Pb3SnO8 (space group P3221) | HSE06 | calculated minimum vertical gap between the valence and conduction bands 1.77 eV
CuYTe2 (space group No. 10) | r2SCANh | calculated minimum vertical gap between the valence and conduction bands 1.36 eV | calculated electronic band gap Eg with SOC included 0.68 eV | ρ 6.02 g/cc | energy relative to competing phases 16 meV/atom; vs observed: CuYTe2 (low-temperature trigonal, P-3m1): band gap = 0.6 eV (ceramic)
Ge2As2Se5 (space group No. 164) | HSE06 | calculated minimum vertical gap between the valence and conduction bands 0.60 eV | calculated electronic band gap Eg with SOC included 0.53 eV
Bi2Sr2S5 (space group No. 164) | HSE06 | calculated minimum vertical gap between the valence and conduction bands 1.78 eV
BiLaSrBaO6 (space group No. 2) | HSE06 | calculated minimum vertical gap between the valence and conduction bands 3.87 eV
BiLuO4 (space group No. 13) | HSE06 | calculated minimum vertical gap between the valence and conduction bands 2.07 eV
layered perovskite strontium pyroniobate (space group No. 36) | HSE06 | calculated minimum vertical gap between the valence and conduction bands 4.41 eV; vs observed: band gap = 3.9 eV (layered perovskite)
zinc-blende ZnSe (space group No. 216) | HSE06 | calculated minimum vertical gap between the valence and conduction bands 2.42 eV; vs observed: band gap = 2.7 eV (zincblende, 298 K)
TiFe2Ca3O8 (space group No. 4) | r2SCAN+U | calculated minimum vertical gap between the valence and conduction bands 2.58 eV
Be3ZnTe4 (space group No. 121) | HSE06 | calculated minimum vertical gap between the valence and conduction bands 2.72 eV
lithium calcium hexafluoroaluminate (LiCAF) | HSE06 | calculated minimum vertical gap between the valence and conduction bands 10.26 eV; vs observed: optical gap = 11.07 eV (VUV absorption edge at 112 nm)
cadmium indium sulfide (space group No. 227) | HSE06 | calculated minimum vertical gap between the valence and conduction bands 2.34 eV; vs observed: smallest direct gap = 2.62 eV (300 K, absorption)
AgMg2InSe4 (space group Cm) | HSE06 | calculated minimum vertical gap between the valence and conduction bands 1.13 eV
NbSmNaKO5 (space group No. 129) | r²SCAN (remark: 4f levels left out) | calculated minimum vertical gap between the valence and conduction bands 3.94 eV
ordered In0.25Ga0.75Sb (space group No. 215) | HSE06 | calculated minimum vertical gap between the valence and conduction bands 0.53 eV | calculated electronic band gap Eg with SOC included 0.28 eV; vs observed: In0.25Ga0.75Sb (alloy, F-43m): band gap = 0.5 eV (polycrystal, 300 K, electrical and optical)
LuPrSe3 (space group No. 63) | HSE06 (remark: 4f levels left out) | calculated minimum vertical gap between the valence and conduction bands 1.58 eV
BiCs2Sb2 (space group No. 69) | r2SCANh | calculated minimum vertical gap between the valence and conduction bands 0.75 eV | ρ 4.73 g/cc | energy relative to competing phases 16 meV/atom
GeAs4Se8 (space group No. 216) | HSE06 | calculated minimum vertical gap between the valence and conduction bands 1.49 eV | calculated electronic band gap Eg with SOC included 0.85 eV
Zn2TeO5 (space group No. 15) | HSE06 | calculated minimum vertical gap between the valence and conduction bands 3.36 eV | ρ 6.26 g/cc | energy relative to competing phases 22 meV/atom
chalcopyrite magnesium germanium phosphide | HSE06 | calculated minimum vertical gap between the valence and conduction bands 2.11 eV; vs observed: MgGeP2 (sphalerite, F-43m): band gap = 2.0 eV
perovskite praseodymium chromite | HSE06 (remark: 4f levels left out) | calculated minimum vertical gap between the valence and conduction bands 4.45 eV; vs observed: band gap = 3.2 eV (powder, diffuse reflectance)
cryolite-type CuNa3F6 | HSE06 | calculated minimum vertical gap between the valence and conduction bands 4.47 eV
LiIn5S8 (space group F-43m) | HSE06 | calculated minimum vertical gap between the valence and conduction bands 1.72 eV | calculated electronic band gap Eg with SOC included 1.67 eV
Cs2WSe4 (space group Pnma) | r2SCAN+rVV10 | calculated minimum vertical gap between the valence and conduction bands 1.79 eV